[PBE+U] Bi2 O12 Pb7 V1 (C2, no. 5): magnetic moment = 0.0 μB/atom
[DFT (r2SCAN)] CaCr3Ti4O12 (Im-3): largest spin moment on one atom = 3.680 μB
[DFT-PBEsol] ordered In0.5Ga0.5AlSe3 (R3, no. 146), -1% strain applied along the [11-20] axis (remark: doubtful: the gap is so narrow that the bands may be inverted): hole mass (harmonic mean over directions) = 0.468 m_e
[DFT-PBEsol] CoNi3Ge4 (R3), on the lattice of CoNi3Si4: mean distance to the nearest neighbour = 2.328 Å, mean distance from the Ge site to its 13 nearest neighbours = 2.547 Å
[DFT (LDA)] InSb, sheet (remark: doubtful): density of states within about 0.2 eV of the Fermi level = 0.453 states/eV per atom
[DFT-PBE] Cl2 Cu1 Li1 (Pmn21, no. 31) (remark: doubtful: it includes the strain energy of another functional's geometry): formation energy = -1.1 eV/atom
[DFT-PBEsol] YNaOS (P3m1), on the lattice of YAgOS (remark: doubtful): mean distance to the nearest neighbour = 2.265 Å
[DFT-PBE] O2 Si1 (P6222, no. 180), +2.4% biaxial strain parallel to (0001) (remark: doubtful: the differences between the cells may be largely numerical noise or rounding): hole mass (harmonic mean over directions) = 2.463 m_e
[DFT-PBEsol] F2 Nb1 S1 (P4/mmm, no. 123), -3% biaxial strain parallel to (001): strain normal to the (001) plane = 0.364 %
[GFN1-xTB (tight binding)] ordered Ga0.875Al0.125N (P3m1, no. 156): volume = 13 Å³/atom
[DFT-PBEsol] HgTe (P3221): volume = 30 Å³/atom [experiment: HgTe (F-43m): volume 34.01 Å³/atom (diffraction)]
[DFT (LDA)] Rb2SnCl6 (Fm-3m): calculated band gap = 2.1 eV [experiment: optical gap 4.42 eV (powder, diffuse reflectance)]